Calculated properties

Formula, Symmetry, Case, Theory, Remark, Result, lab value
ordered Mg0.25Zn0.75S, No. 156, "-3.6% [0001] uniaxial strain, lateral dimensions fixed", PBEsol, -, "energy relative to the unstrained cell 11.52 meV/atom; uniaxial stress, positive in tension -4.990 GPa", -
TiPtSi, No. 62, "biaxial ε_∥ = -3%, (001) plane", PET-MAD-S 1.6 (machine-learned potential), -, volume 14 Å³/atom, -
PbSn3O4, -, "two-dimensional crystal, +2.4% uniaxial strain along the shortest lattice vector, other dimensions fixed", HSE06@PBE, doubtful, electron affinity 1.9 eV, -
orthorhombic tridymite (SiO2), No. 20, -1.2% [100] uniaxial strain, non-SCC DFTB (tight binding), -, "energy relative to the unstrained cell 0.292 meV/atom; uniaxial stress, positive in tension -0.560 GPa", -
2H-WSe2, P63/mmc, +0.5% biaxial strain in the (0001) plane, LDA, -, "hole mass (harmonic mean over directions) 0.819 m_e; energy relative to the unstrained cell 0.741 meV/atom; mean in-plane stress, positive in tension 1.206 GPa", "WSe2 (1H monolayer, P63/mmc): hole mass 0.42 m_e (monolayer, doped, scanning SET compressibility)"
ordered InSe0.5S0.5, No. 187, -, rev-vdW-DF2, -, computed band gap 0.4 eV, -
Co3PdB2, No. 42, +1.5% [001] uniaxial strain, PET-OMat-S (machine-learned potential), -, volume 10 Å³/atom, -
SrSe, No. 225, sheared by +3.6% between the [001] and [110] axes, PET-OMat-S (machine-learned potential), -, energy relative to the unstrained cell 2.663 meV/atom; shear stress 0.752 GPa, -
chalcopyrite MgSiN2, -, -, PBEsol, -, computed band gap 3.4 eV, MgSiN2 (Pna21): band gap 5.6 eV (X-ray emission and absorption)
Na4SiGeO6, No. 8, pressure: 6 GPa, PBEsol+D3(BJ)-ATM, -, volume 12 Å³/atom, -
ZrNbMo2N4, P2/m, -1.5% biaxial strain in the (001) plane, PBE, -, density of states within about 0.2 eV of the Fermi level 0.308 states/eV per atom, -
TiSi2C2Sn, No. 156, -, PBE, -, density of states within about 0.4 eV of the Fermi level 0.502 states/eV per atom, -